According to PBEsol+D3(BJ), NaCl-type GaN has a V/N of 9.4 Å^3/atom. As measured, GaN (P63mc) has a volume of 11.52 Å³/atom (diffraction).

According to DFT-r2SCAN, BaIr2Sn2 (space group Fddd) has a V/N of 25.4 Å^3/atom.